Simulation summary

LiIn in Pm-3m by PBEsol+SOC -> volume per atom 19 Å³ per atom [experiment: LiIn (Fd-3m): volume = 19.53 Å³/atom (diffraction)]
CoFe in P-6m2 by WC -> net magnetic moment μ 2.0 Bohr magnetons per atom [experiment: CoFe (ordered CsCl type, Pm-3m): saturation moment per atom = 2.5 μB (298 K, atomically ordered, approximate value)]
Mn3Ni3SbP2 in P-6, +1.2% biaxial strain in the (0001) plane by PBE -> net magnetic moment μ 0.8 Bohr magnetons per atom
Pb3Se2Te in C2/m, biaxially strained by +2% in the (001) plane by RPBE -> calculated minimum direct energy gap 0.408 eV
Ni2FeMn in I-4m2, biaxially strained by +1.2% in the (001) plane by PBEsol (remark: not the ground state) -> lattice parameter a 3.535 Å, lattice parameter c 7.228 Å, ρ 8.391 g/cm3, mean NN distance 2.499 Å, smallest first-neighbour distance of iron 2.499 Å, maximum first-shell bond length around iron 2.528 Å
SnNaSb in P4/nmm by PBEsol -> ΔEf -0.1 eV atom⁻¹
wurtzite AlSb, biaxially strained by +2% in the (10-10) plane by PBE (remark: without LO-TO splitting) -> highest Γ-point phonon frequency 301 cm-1 [experiment: unstrained AlSb (F-43m): highest zone-centre phonon = 319 cm⁻¹ (infrared reststrahlen reflectivity)]
TaN in P63/mmc, biaxially strained by -3% in the (0001) plane by PET-OMat-S (machine-learned potential) -> volume per atom 10 Å³ per atom [experiment: unstrained TaN (P63/mmc): volume = 9.89 Å³/atom (diffraction)]
Ti2Zr2HfN5 in R-3m, +2% [0001] uniaxial strain by PET-OMAD-S (machine-learned potential) -> E(ε) − E(0) 3.488 meV per atom, applied uniaxial stress (σ > 0 for tension) 5.374 GPa
Ti2SnPb3O9 in P4/mmm by PBEsol -> lowest zone-centre optic mode frequency (negative when imaginary) -172.6 cm-1
ordered Sc0.5Al0.5N in P3m1, keeping the GaAlN2 lattice by LDA -> calculated band gap 2.7 eV
Mn3CdTe4 in P-3m1 by PBE (remark: not the ground state) -> N(E) within ~0.2 eV of EF 0.574 states/eV per atom, spin polarization ratio near the Fermi energy 16.94 %, largest atomic spin magnetic moment 3.986 Bohr magnetons
Mn2Co2N in P4/mmm, -2% biaxial strain in the (110) plane by PBEsol -> volume per atom 10 Å³ per atom
Ti2LaKO6 in Amm2, under +1.2% shear between [001] and [100] by PBE+U -> calculated minimum direct energy gap 2.944 eV
ordered Ti0.5Zr0.5S2 in R-3m, P = 10 GPa by r²SCAN -> volume per atom 17 Å³ per atom
RhSr2O4 in I4/mmm, P = 15 GPa by LDA -> calculated band gap 0.0 eV
WSe3 in P-421m, biaxially strained by -0.8% in the (001) plane by PBE+D3(BJ) -> E(ε) − E(0) 0.335 meV per atom, mean biaxial stress (tension positive) -0.171 GPa
rhombohedral BiFeO3 in R3c by MACE-MPA-0 (machine-learned potential) (remark: not the ground state) -> total energy with respect to the Pnma structure -9.34 meV per atom
B4N3P in R-3m, +4.5% shear strain between [1-100] and [11-20] by LDA -> CBM effective mass 0.67 m₀
Si4C in C2/m, P = 3 GPa by PBE -> N(E) within ~0.2 eV of EF 0.079 states/eV per atom
Ti2ZrPb3O9 in Pm by r²SCAN -> calculated band gap 2.4 eV
Cu3MnNi4 in I4/mmm by LDA (remark: doubtful: it includes the strain energy of another functional's geometry) -> ΔEf 0.1 eV atom⁻¹
NbTaLi2O6 in R3, (0001)-plane biaxial strain: +2%, cell clamped out of plane by HSE06@PBE -> calculated band gap 5.4 eV
WS2, 2D sheet, uniaxial strain of +4.5% parallel to the shortest primitive vector, no Poisson relaxation by PBE0@PBE -> conduction band minimum below the vacuum level 3.8 eV